Computed values

When TiO2 (P42/mnm) is measured, the shear modulus is 115 GPa (rutile), the Young's modulus is 282 GPa (rutile, polycrystal, 298 K), the Poisson's ratio is 0.28 (rutile), the C11 is 273 GPa (rutile, single crystal, 293 K), the C12 is 176 GPa (rutile, single crystal, 293 K) and the C13 is 149 GPa (rutile, single crystal, 293 K). Within RPBE, rutile titania (space group P42/mnm, tetragonal) is found to have a G (polycrystalline average) of 106 GPa, an effective isotropic Young modulus Y of 268 GPa, an isotropic Poisson's ratio of 0.265, a second-order elastic constant C11 of 238 GPa, a second-order elastic constant C12 of 144 GPa and a second-order elastic constant C13 of 136 GPa. In experiments on MoO3 (Pnma), the band gap is 3.0 eV (orthorhombic layered). Within r2SCAN+rVV10 with independent particles and HSE06's gap, where absorption reaches 1 per μm, alpha-molybdic oxide (lattice parameters and atomic positions from r2SCAN+rVV10) (remark: by direct transitions alone, 1.01 eV above the indirect gap) is found to have a computed optical gap of 4.29 eV. As measured, Tl2Hg3S4 (C2/c) has an optical gap of 2.05 eV (at an unstated temperature). Within DFT (LDA), Tl2Hg3S4 (space group C2/c) is found to have a computed band-gap energy of 1.2 eV. SrMn2As2 (space group P-3m1, trigonal) was studied in PBE+U (remark: in its own antiferromagnetic order), where its magnetic moment per atom equals 0.0 μB per atom. schafarzikite (FeSb2O4) was studied in RPBE (remark: the highest of several in any direction), where its long-wavelength LO phonon frequency ω_LO equals 647 1/cm. Measurements on CeVO4 (I41/amd) find a band gap of 1.8 eV (powder, diffuse reflectance). zircon-type cerium orthovanadate was studied in r2SCANh, where its computed band-gap energy equals 1.2 eV. Measurements on Ni3(BO3)2 (Pnnm) find a = 4.459, b = 5.396, c = 8.297 Å (diffraction, on the paper's own axes). Within r2SCANh, nickel orthoborate (space group Pnnm, orthorhombic) is found to have a lattice constant a of 4.447 Å, a lattice parameter b of 5.387 Å and a c of 8.271 Å. Within SCAN, orthorhombic ZnSb (space group Pbca) is found to have a computed E_g (direct) of 0.36 eV. Sc2Co (space group I4/mcm) was studied in r2SCAN+D4, where its spin magnetic moment of Sc equals 0.00 Bohr magnetons and its spin magnetic moment of Co equals 0.83 Bohr magnetons. AlB2-type scandium diboride was studied in rev-vdW-DF2, where its second-order elastic constant C33 equals 379 GPa, its second-order elastic constant C44 equals 188 GPa and its second-order elastic constant C66 equals 225 GPa. Within DFT-HSE06, rock-salt SrTe (space group Fm-3m) is found to have an atomic volume of 38 A^3/atom. Experimentally, CrS (P63/mmc) has a volume of 14.81 Å³/atom (diffraction). CrS (space group C2/c) was studied in OFR2, where its atomic volume equals 15 A^3/atom. In experiments on Ni31Si12 (P321), the formation enthalpy is -1850 kJ/mol. gamma-Ni31Si12 was studied in DFT-r2SCAN, where its E_f equals -0.5 eV per atom. Experimentally, RbF (Fm-3m) has a highest zone-centre phonon of 156 cm⁻¹ (far-infrared reflection). rock-salt rubidium fluoride was studied in PET-OMat, harmonic, on a structure that the potential relaxed and DFT didn't (remark: without LO-TO splitting), where its highest optical phonon frequency at Γ equals 135 1/cm. In the lab, LiZnN (F-43m) shows a volume of 9.67 Å³/atom (diffraction). half-Heusler lithium zinc nitride was studied in optB88-vdW, where its atomic volume equals 10 A^3/atom. As measured, NiTiO3 (R-3) has a formation enthalpy of -1202.4 kJ/mol (298 K). ilmenite-type nickel titanium oxide was studied in vdW-DF-cx, where its E_f equals -2.2 eV per atom. Within DFT-PBEsol, L21-Ni2TiAl is found to have an atomic volume of 12 A^3/atom. Measurements on CaFeSi2O6 (C2/c) find a refractive index of 1.73 (hedenbergite, at 589 nm, single value) and a size of the birefringence of 0.025 (hedenbergite, single crystal, at 589 nm, natural mineral, gamma minus alpha). CaFeSi2O6 (space group C2/c) was studied in PBE0 (remark: of the electrons alone, at long wavelengths), where its index of refraction equals 1.73 and its Δn equals 0.0284. When GaS (P63/mmc) is measured, the bulk modulus is 37 GPa. 2H-gallium(II) sulfide was studied in optB86b-vdW, where its bulk modulus K equals 34 GPa. Measurements on LaNbO4 (C2/c) find a static permittivity of 19.3 (microwave dielectric ceramic). fergusonite LaNbO4 (space group C2/c) was studied in BLYP, where its static dielectric constant equals 18. In experiments on NbB2 (P6/mmm), a = 3.096 Å (hexagonal). AlB2-type NbB2 (space group P6/mmm) was studied in DFT-HSE06, where its lattice constant a equals 3.097 Å and its c equals 3.289 Å. Within DFT (LDA), potassium thioantimonate (space group Cmc21, orthorhombic) is found to have an E_f of -0.9 eV per atom. Measurements on Ni2HfSn (Fm-3m) find a Debye temperature of 280 K (Heusler). Within DFT-HSE06, full-Heusler Ni2HfSn is found to have a Debye temperature θ_D of 318 K. clinopyroxene LiCrGe2O6 (space group P21/c, monoclinic) was studied in r2SCAN0, where its computed band-gap energy equals 6.2 eV.